With DFT-HSE06, we obtain for ZnIn2GeN4 in Pm a calculated band gap of 0.96 eV.
Calculations on Pd2In3 in P-3m1 (ε_[11-20] = -2%, uniaxial) with DFT-HSE06 yield a calculated band gap of 0.00 eV.
With PBE0-1/3, we obtain for Mg2NiO3 in Immm (ε = -1.5% along [100], all other strain components zero) a calculated band gap of 7.33 eV.
Experimentally, unstrained Cd3ZnO4 (alloy, Fm-3m) has an optical gap of 2.8 eV. Calculations on Cd3ZnO4 in P-43m (+0.5% biaxial strain in the (110) plane) with HISS yield a calculated band gap of 2.02 eV.
As measured, unstrained KTaO3 (Pm-3m) has a band gap of 3.42 eV. Calculations on cubic perovskite KTaO3 (applied [001]–[110] shear of +5.4%) with DD-RSH-CAM yield a calculated band gap of 4.47 eV.
Calculations on Al3PAs2 in I-4m2 (at 1 GPa) with HSEsol yield a calculated band gap of 2.01 eV.
With HSEsol, we obtain for CdZn2Te3 in P31m a calculated band gap of 1.73 eV.
With DFT-r2SCAN, we obtain for Cd3IrAu2 in P4/mmm a calculated band gap of 0.00 eV.